1. Ge5Si (Imm2, no. 44), (001)-plane biaxial strain: -0.75%: r²SCAN average volume per atom 22 Å³/atom
2. Ta4NbC5 (I4/mmm, no. 139): PBE unit-cell edge length a 3.168 angstrom, c-axis lattice parameter 22.39 angstrom, ρ_calc 12.96 g/cc, mean distance to the closest neighbouring atom 2.232 angstrom
3. Cd2STe (R3m): PBE+D3 average volume per atom 29 Å³/atom
4. Ru3Ga (Fm-3m, no. 225): PET-OMat-S (machine-learned potential) (remark: without LO-TO splitting) highest-frequency Γ mode without LO–TO splitting 199 1/cm
5. Sc2TiSiO7 (Cm, no. 8), uniaxial strain ε = +1% along [100]: optB88-vdW calculated direct band gap 4.213 eV
6. YTaO4 (Cmmm, no. 65): WC (remark: doubtful) effective mass of electrons 0.85 m0
7. cubic Li3Bi (Fm-3m, no. 225): GW (G0W0 from PBE) calculated direct band gap 1.761 eV
8. InSc2N3 (P3m1): MACE-MPA-0 (machine-learned potential) average volume per atom 15 Å³/atom
9. Ba3ZrTi2O9 (Amm2, no. 38), (100)-plane biaxial strain: +1%: WC effective mass of electrons 0.81 m0
10. CdHgTe2 (P3m1), at 2 GPa: LDA (V − V_0)/V_0 -3.854 %
11. BaSrNb2O6 (P4/mmm, no. 123): RPBE (remark: doubtful: it includes the strain energy of another functional's geometry) formation energy per atom -2.8 eV per atom
12. BaCu2PI (I4mm): PBE (remark: doubtful: the gap is so narrow that the bands may be inverted) orientationally averaged effective hole mass (harmonic average) 0.460 m0
13. SrCu2PbSe4 (Ama2): PET-OMAD-S (machine-learned potential) wavenumber of the lowest-lying optical phonon at the Brillouin zone centre (negative if imaginary) 34.65 1/cm
14. cubic BaZrO3 (Pm-3m), at 1.5 GPa: PBE (remark: doubtful) ε(0) 74; vs expt.: BaZrO3 (perovskite, Pm-3m) at ambient pressure: static permittivity = 43 (298 K)
15. α-PbF2 (Pnma), +3.6% biaxial strain in the (001) plane: PET-OMAD-S (machine-learned potential) E_strained − E_unstrained 8.997 meV per atom, average in-plane stress (tensile positive) 2.381 GPa
16. TiTaO4 (P-4m2): PBEsol formation energy per atom -2.8 eV per atom
17. ScIn2GaN4 (Cmmm), +1.2% biaxial strain in the (001) plane: PBE unit-cell edge length a 6.537 angstrom, b 13.09 angstrom, c-axis lattice parameter 4.554 angstrom, ρ_calc 6.825 g/cc, mean distance to the closest neighbouring atom 2.238 angstrom, minimum first-shell distance around In 2.277 angstrom
18. Li2WO4 (Fd-3m): PBE effective mass of electrons 2.67 m0
19. Ti2IrPdSi4 (Pm, no. 6), uniaxial strain ε = +1.5% along [010]: PET-OMat-S (machine-learned potential) average volume per atom 15 Å³/atom
20. Sr2BiTaO6 (Pmm2), at 4 GPa: LDA (remark: doubtful) effective mass of electrons 1.24 m0
21. Sc2TaNbSe6 (R3, no. 146), (0001)-plane biaxial strain: +2%: PBEsol density of states N(E) averaged over approximately E_F ± 0.2 eV 0.555 states/eV per atom
22. PtRh3CuAl3 (P4mm, no. 99): PBE formation energy per atom -0.9 eV per atom
23. PbSi3C4 (Pmm2, no. 25), fixed SnSi3C4 cell: PBEsol mean distance to the closest neighbouring atom 1.911 angstrom, average distance from the Pb site to its 4 nearest neighbors 2.184 angstrom
24. MgO (R-3m, no. 166): PBEsol calculated energy gap 4.0 eV; vs expt.: MgO (Fm-3m): band gap = 7.8 eV